Calculated properties

r2SCAN meta-GGA predicts that the (201) surface of LiVMoO6 (Cm) has a surface formation energy of 0.32 J m⁻².
r2SCAN+rVV10 predicts that a tetragonal Y4As2O(001) slab (I4/mmm) has a surface formation energy of 1.11 J m⁻².
r2SCAN meta-GGA predicts that Pd6AgHg5 (P2/m) has a heat of formation of -0.22 eV/atom.
r2SCAN meta-GGA predicts that interstitial S in rock-salt InAs (Fm-3m) (remark: with one As atom pushed out of its site) has an excess volume of the cell with one added S atom over the pristine cell of 36.9 Å³.
r2SCAN meta-GGA gives orthorhombic HgMg2Te3 (Cmc21) a shear modulus G of 13 GPa and an elastic modulus of 35 GPa.
RPBE predicts that a tetragonal Mo5Ta4Hf(001) slab (P4/mmm) has an O adsorption energy (RPBE) of -2.504 eV.
r2SCAN meta-GGA gives rhombohedral Co4Fe5Ge (R-3m) a volumetric mass density of 8.54 g cm⁻³, an energy above the convex hull of competing phases of 8 meV/atom, a cohesive energy of the solid of 4.78 eV/atom and a N(EF) of 0.23 per eV per atom.
r2SCAN meta-GGA gives Se at an interstitial site in orthorhombic Ni5Si2 (Cccm) (remark: with one Si atom pushed out of its site, with the framework broken) a binding energy of an extra selenium atom to the host lattice of -1.93 eV.
r2SCAN meta-GGA predicts that tetragonal Co2HoGe2 (I4/mmm) (remark: 4f moments left out) has a largest local moment of 0.90 Bohr magnetons, a magnetization of 0.00 T, an abs((N_↑ − N_↓)/(N_↑ + N_↓)) at EF of 0.00 % and an energy of the lowest non-ferromagnetic order relative to the ferromagnetic state of -27 meV per magnetic atom. In the lab, Co2HoGe2 (I4/mmm) shows a saturation moment per atom of 1.78 μB (in a saturating field, along c, 1.85 K, SQUID magnetization isotherm up to 70 kOe).
r2SCAN meta-GGA gives a tetragonal TaY4N5(001) slab (I4) a r²SCAN adsorption energy E_ads of molecularly adsorbed H2 of -0.13 eV.
r2SCAN meta-GGA predicts that Rh2SnBi (P-6m2) has a magnetization M of 0.00 μ_B/atom.
r2SCAN+rVV10 predicts that a γ-K2CO3(001) slab has a surface formation energy of 0.42 J m⁻².
r2SCAN+rVV10 predicts that tetragonal Ta5As4 (I4/m) has a bulk elastic modulus of 141 GPa.
r2SCAN meta-GGA predicts that orthorhombic KGeON (Pca21) has a heat of formation of -1.16 eV/atom.
r2SCAN+rVV10 gives tetragonal Cu2AgPSe4 (I-42m) a volume per atom of 21.4 Å³ per atom.
RPBE gives a hexagonal Sn3AgPd5(11-22) slab (P63/mcm) a surface formation energy of 0.71 J m⁻².
r2SCAN+rVV10 gives aluminate sodalite Al6Cd4O12Te a heat of formation of -2.58 eV/atom.
r2SCAN+rVV10 gives chalcopyrite GaAgSe2 a heat of formation of -0.51 eV/atom. In experiments on it, the formation enthalpy is -239.4 kJ/mol (298 K, EMF).
an optimally tuned hybrid with spin-orbit coupling predicts that monoclinic HgAg4Ge2S7 (Cc) has a calculated band gap Eg of 1.91 eV.
an optimally tuned hybrid (PBE-based, with a spin-orbit correction) gives orthorhombic PbRbI3 (Pnma) a calculated energy difference ΔEg between the smallest direct and fundamental band gaps using the optimally tuned (OT) hybrid of 0.06 eV.
r2SCAN meta-GGA predicts that the (110) surface of Zr2AlGe (Amm2) has a surface formation energy of 1.69 J m⁻².
RPBE gives an orthorhombic Ni6WTa(001) slab (Pmm2) a H adsorption energy (RPBE) of -0.50 eV.
r2SCAN meta-GGA predicts that a tetragonal CoPrB(100) slab (P4/nmm) (remark: on (100), N next to Pr, H to B and Pr) has a dissociation barrier of adsorbed NH3 (r2SCAN) of 0.52 eV, an ETS(NH3 dissociation, r²SCAN) of -0.46 eV and a dissociative chemisorption energy of NH3 with fragments on neighbouring sites at the r²SCAN level of -2.12 eV.
r2SCAN meta-GGA gives ScPd5P (P4/mmm) a volumetric mass density of 9.40 g cm⁻³, a cohesive energy of the solid of 4.79 eV/atom and a N(EF) of 0.246 per eV per atom.